HSE06 predicts that hexagonal GaS has a heat of formation of -0.75 eV per atom. In the lab, it shows a formation enthalpy of -50 kcal/mol (298 K).
PBE predicts that CsScSe2O6 [#62] has an a-axis lattice constant of 18.101 Å, a b-axis length of 5.680 Å and a c of 7.193 Å. In the lab, it shows a = 17.48, b = 5.604, c = 6.992 Å (298 K, diffraction, on the paper's own axes).